Computed values

* manganese diboride in P6/mmm, no. 191: MACE-MPA-0 (machine-learned potential) (remark: not the ground state; without LO-TO splitting) highest-frequency Γ mode without LO–TO splitting 868 1/cm
* SnSi3Ge4 in P-43m, no. 215: PBEsol (remark: without LO-TO splitting) highest-frequency Γ mode without LO–TO splitting 386 1/cm
* hafnium(IV) oxide, freestanding sheet: PET-MAD-S 1.6 (machine-learned potential) (remark: without LO-TO splitting) highest-frequency Γ mode without LO–TO splitting 564 1/cm
* Al2AsSb in R3m, +1.6% biaxial strain in the (10-10) plane: SevenNet-0 (machine-learned potential) (remark: without LO-TO splitting) highest-frequency Γ mode without LO–TO splitting 300 1/cm
* carborundum in P63/mmc, no. 194, +2% axial strain in the [11-20] direction: non-SCC DFTB (tight binding) (remark: without LO-TO splitting) highest-frequency Γ mode without LO–TO splitting 1144 1/cm [measured: unstrained SiC (3-layer polytype, F-43m): highest zone-centre phonon = 795 cm⁻¹ (Raman)]
* LaBiAl2O6 in R32, no. 155: SevenNet-l3i5 (machine-learned potential) (remark: without LO-TO splitting) highest-frequency Γ mode without LO–TO splitting 713 1/cm
* RuAsSb in Pmn21, no. 31: rev-vdW-DF2 (remark: without LO-TO splitting) highest-frequency Γ mode without LO–TO splitting 275 1/cm
* carbon in Fd-3m, no. 227, at 2 GPa: PBE (remark: without LO-TO splitting) highest-frequency Γ mode without LO–TO splitting 1297 1/cm [measured: C (diamond, Fd-3m) at ambient pressure: highest zone-centre phonon = 1332 cm⁻¹ (single crystal, Raman)]